## 2H-CuGaO2 (P63/mmc), +1.6% biaxial strain in the (0001) plane
MACE-MPA-0+D3(BJ) (machine-learned potential) results
volume per atom: 11.5 A^3/atom
experiment: unstrained CuGaO2 (R-3m): volume = 11.32 Å³/atom (diffraction)

## rock-salt SnTe
PBEsol results
volume per atom: 31.1 A^3/atom
experiment: volume = 31.45 Å³/atom (diffraction)

## wurtzite MgTe (P63mc), -1% biaxial strain in the (11-20) plane
SCAN results
volume per atom: 33.3 A^3/atom
experiment: unstrained MgTe (P63mc): volume = 32.42 Å³/atom (diffraction)

## Al2NbRu3 (P4/mmm, #123)
PBEsol results
volume per atom: 14.0 A^3/atom